Calculated properties

| crystal | space group | system | functional | remark | result | experiment |
|---|---|---|---|---|---|---|
| GeWO5 | P2/c | - | r²SCAN+U+rVV10 | - | density 6.67 g/cm³ | - |
| Y$_2$ThNi$_2$ | C2/m | species: H2 | DFT (r2SCAN) | - | energy given off on taking up H2 2.38 eV per molecule; mass that the first step takes up as H2 0.38 % | - |
| Ni$_7$Pd | Fm-3m | point defect H$_{\mathrm{i}}$ | DFT (r2SCAN) | - | binding energy of one added H atom -0.09 eV; volume that one added H atom takes up 2.4 Å³ | - |
| Y$_4$Rh$_3$(100) slab | I-43d | - | DFT (r2SCAN) | perhaps lowered by a distortion | surface energy 1.22 J/m² | - |
| Hf$_5$Ge$_2$Si$_3$O$_{20}$ | I-4 | - | DFT (r2SCAN) | - | energy of formation -3.19 eV per atom | - |
| indium(I) bromide | Fm-3m | - | hybrid DFT (HSE06) | - | volume 37.7 Å³ per atom | InBr (Cmcm): volume 32.67 Å³/atom (diffraction) |
| HfZr3Pd2 | Fmm2 | - | DFT (r2SCAN) | the magnetic order is undecided | net moment 0.11 μB per atom | - |
| RuAsP$_3$ | P1 | point defect H$_{\mathrm{i}}$ | r²SCAN+rVV10, against HSE06's band edges | - | defect's donor level, below the conduction-band bottom 0.68 eV; defect's acceptor level, above the valence-band top 1.09 eV; defect's deepest level, from the nearer band edge 0.68 eV; formation energy of interstitial H⁺ at the valence-band top 0.69 eV | - |